DFT results

According to DD-r2SCANH+SOC, Zn5S3Te2 (C2) has a calculated Eg of 2.84 eV.

At the DFT (PBEsol) level, Sc3OsRuAu (I4/mmm) shows a calculated Eg of 0.00 eV.

At the DSH level, ordered AuAlSe1.5S0.5 (Pm) shows a calculated Eg of 3.02 eV.

According to HSE06 hybrid DFT, AuYSe2 (R-3m) has a calculated Eg of 2.44 eV.

According to MN12-SX, Ir3Li (P4/mmm) has a calculated Eg of 0.00 eV.

According to HSE06+D3(BJ), LiSO3F (C2/m) (+1.5% biaxial strain in the (001) plane, other dimensions held) has a calculated Eg of 8.11 eV.

According to PBE0, smithsonite (ZnCO3) (R-3c) ((11-20) plane strained biaxially by -3%) has a calculated Eg of 6.56 eV.

At the HSE06 hybrid DFT level, 2H-WTe2 (under uniaxial strain of +1.6% in the [0001] direction, other dimensions fixed) (remark: doubtful: the k-points may have missed a band edge, or a crossing of bands) shows a calculated Eg of 1.36 eV. When WTe2 (Pmn21) is measured, the band gap is 0.07 eV (nanostructure, 1 layer, micro-focus laser ARPES at 30-40 K).

According to r2SCAN+SOC, SnInZn2Ba (I-4m2) has a calculated Eg of 0.00 eV.

At the DFT (PBEsol) level, RbAuC2 (P42/mmc) shows a calculated Eg of 1.89 eV.

At the HSE06 hybrid DFT level, zinc blende CuBr shows a calculated Eg of 2.16 eV. In the lab, it shows a band gap of 3.07 eV.

At the GW (G₀W₀@r2SCAN) level, ordered Al0.5Ga0.5P0.75As0.25 (Fmm2) shows a calculated Eg of 2.28 eV.

At the HSE06 hybrid DFT level, GaO (Imm2) (under uniaxial strain of +1% in the [010] direction, other dimensions fixed) shows a calculated Eg of 2.76 eV.

According to r2SCAN+rVV10+SOC, NbSc2KO6 (C2/m) has a calculated Eg of 3.76 eV.

At the HISS level, GaZnCaSr (Amm2) shows a calculated Eg of 0.00 eV.

At the r2SCAN meta-GGA level, Al6As5Sb (P-4m2) (under 1 GPa pressure) shows a calculated Eg of 1.39 eV.

At the DFT-LDA level, ZnCsP (P6_3/mmc) shows a calculated Eg of 0.27 eV.

At the GW (G₀W₀@r2SCAN) level, SnRbS2F (P2_1/m) shows a calculated Eg of 3.74 eV.

According to HSE06 hybrid DFT, ordered Cd0.5Mg0.5S0.5Se0.5 (Cm) has a calculated Eg of 2.65 eV.

At the HISS level, ordered SnS0.2Se0.6Te0.2 (I4mm) (at the lattice parameters of Pb5SSe3Te) shows a calculated Eg of 0.53 eV.

According to evGW@r2SCAN, Rb4HCl2Br (P2/m) (uniaxial [100] strain of -1%) has a calculated Eg of 6.98 eV.

According to HSE06 hybrid DFT, GaAuTe2 (I-42d) has a calculated Eg of 0.26 eV.

At the revTPSS level, TiPtPdZn (I-4m2) (on the lattice of ScPtPdZn) shows a calculated Eg of 0.00 eV.

At the evGW0@r2SCAN level, ordered InP0.8Sb0.2 (Cm) shows a calculated Eg of 0.83 eV.